DFT results

1. tetragonal GaAl3N4 [I-42m]: DFT (PBE) average electron effective mass 0.30 m₀
2. 3C-silicon carbide: Tersoff (force field) ΔE relative to the WZ phase 0.00 meV atom⁻¹
3. hexagonal CaYGeH [P-6m2]: DFT-LDA frequency of the lowest Γ-point optical mode (negative values denote imaginary frequencies) -98.69 cm-1
4. cubic potassium telluride [Fm-3m], [001] axis strained uniaxially by -1%: DFT (PBEsol) (remark: without LO-TO splitting) highest phonon wavenumber at q = 0 (without LO–TO splitting) 114 cm-1
5. cubic barium chloride, pressure: 4 GPa: PBEsol+D3 average electron effective mass 0.37 m₀
6. Cd2HgS2Se [I-4m2]: PET-MAD-S 1.6 (machine-learned potential) (remark: without LO-TO splitting) highest phonon wavenumber at q = 0 (without LO–TO splitting) 264 cm-1
7. hexagonal Li2CuAs [P63/mmc]: DFT-LDA density of states within about 0.2 eV of the Fermi energy 0.084 states/eV per atom
8. rocksalt calcium selenide, biaxially strained by -3% in the (001) plane: PBE0 calculated band gap 3.47 eV; vs experiment: unstrained CaSe (NaCl type, Fm-3m): band gap = 3.85 eV (single crystal, 2 K, indirect, X conduction band to Γ valence band)
9. orthorhombic WMoIrPt [Pmm2]: DFT (PBEsol) (remark: without LO-TO splitting) highest phonon wavenumber at q = 0 (without LO–TO splitting) 212 cm-1
10. AlB2-type titanium diboride [P6/mmm]: DFT (PBEsol) second-order elastic constant C33 472.6 GPa, second-order elastic constant C44 275.1 GPa, polycrystalline Poisson's ratio ν (Hill average) 0.121, polycrystalline longitudinal elastic wave velocity v_l 11.66 km/s, transverse sound velocity v_t of the polycrystalline aggregate 7.657 km/s, Debye temperature Θ_D from the average sound velocity 1229 K; vs experiment: C33 = 440 GPa (single crystal), C44 = 260 GPa (single crystal, dynamic resonance), Poisson's ratio = 0.11 (polycrystal), longitudinal speed of sound = 11.3 km/s (ceramic, elastic shock wave velocity), transverse speed of sound = 7000 m/s (ceramic), Debye temperature = 807 K (calorimetric, low-temperature heat capacity)
11. trigonal SrGaSnH [P3m1], [0001] axis strained uniaxially by +3%: DFT (PBEsol) G_Hill 31.31 GPa, isotropic Young's modulus in the Voigt–Reuss–Hill (VRH) scheme 74.94 GPa, second-order elastic constant C11 112.9 GPa, second-order elastic constant C12 29.92 GPa, second-order elastic constant C13 16.96 GPa
12. tetragonal InAlSb2 [P-4m2], biaxially strained by -1.5% in the (001) plane: DFT (PBEsol) relative change in the (001) interplanar spacing 1.587 %
13. cubic BAs [F-43m]: DFT (PBE) cell volume per atom 14.0 Å³/atom; vs experiment: volume = 13.63 Å³/atom (diffraction)
14. bcc lithium metal: r2SCAN meta-GGA density of states within about 0.2 eV of the Fermi energy 0.437 states/eV per atom, mean carrier speed at the Fermi energy 9.311 10⁵ m/s, free-carrier plasma energy averaged over all directions 6.954 eV, direction-averaged ρλ 9.687 10⁻¹⁶ Ω m²; vs experiment: plasma energy = 6.4 eV (by fitting optical data)
15. hexagonal beryllium [P63/mmc]: DFT (PBEsol) cell volume per atom 7.9 Å³/atom; vs experiment: volume = 8.11 Å³/atom (diffraction)
16. β-PdCu, [110] axis strained uniaxially by +1%: r2SCAN meta-GGA frequency of the lowest Γ-point optical mode (negative values denote imaginary frequencies) 209.3 cm-1
17. hexagonal SiGe [P-6m2]: MS2 cell volume per atom 21.4 Å³/atom
18. ScInN2 [P4/mmm], +1.2% shear strain between [001] and [110]: PET-MAD-S 1.6 (machine-learned potential) E(ε) − E(0) 0.757 meV atom⁻¹, shear stress τ 1.650 GPa
19. hexagonal HfTiN2 [P-6m2], fixed HfZrN2 cell: DFT-LDA density of states within about 0.2 eV of the Fermi energy 0.311 states/eV per atom
20. BAl2P2As [I-4m2]: revPBE calculated band gap 0.71 eV
21. hexagonal boron nitride [P-6m2], initial symmetry P-6m2: rev-vdW-DF2 bulk modulus B_0 138 GPa; vs experiment: BN (zinc blende, F-43m): bulk modulus = 400 GPa (300 K)
22. cubic aluminum [Fm-3m], biaxially strained by -1.5% in the (001) plane: PBE+D4 (remark: doubtful: the k-mesh, or the interpolation on it, may be too coarse) E(ε) − E(0) 4.861 meV atom⁻¹, mean in-plane normal stress in the tension-positive convention -2.456 GPa
23. antifluorite sodium oxide: DFT (PBEsol) cell volume per atom 14.2 Å³/atom; vs experiment: volume = 14.25 Å³/atom (diffraction)
24. AlBPSb [P3m1], +1.6% uniaxial strain along [0001]: DFT (PBEsol) ⟨ε_⊥⟩ -0.215 %